Simulation summary

| Formula | Space group | Case | Method | Remark | Result | experiment |
|---|---|---|---|---|---|---|
| hexagonal Y2O3 | #164 | - | DFT (PBEsol) | - | bulk modulus K 151 GPa | Y2O3 (Ia-3): bulk modulus = 146 GPa (powder, equation of state) |
| ordered Sn0.1Ge0.9 | #44 | - | DFT (PBE) | - | average volume per atom 25 Å^3/atom | - |
| In6P5As | #156 | - | MACE-MPA-0 (machine-learned potential) | without LO-TO splitting | highest-frequency Γ mode without LO–TO splitting 325 1/cm | - |
| RuIr2Co | #12 | biaxially strained by -1.6% in the (001) plane | BLYP | - | density of states within about 0.2 eV of the Fermi energy 1.182 states/eV per atom; Fermi velocity averaged over the Fermi surface 4.233 10⁵ m/s; spin polarization near E_F -2.46 %; maximum site-projected spin moment 0.957 μB | - |
| Si | #194 | - | r2SCAN meta-GGA | - | min. optical phonon freq. at Γ (imag. as negative) -92.78 1/cm | - |
| KScF4 | #119 | - | DFT (PBE) | - | electron effective mass 2.39 mₑ | - |
| NbWS2Te2 | #156 | -0.5% [1-100] uniaxial strain | PBE+D3(BJ) | - | average volume per atom 21 Å^3/atom | - |
| TaWMo2S8 | #25 | - | PBE+D3(BJ) | - | average volume per atom 18 Å^3/atom | - |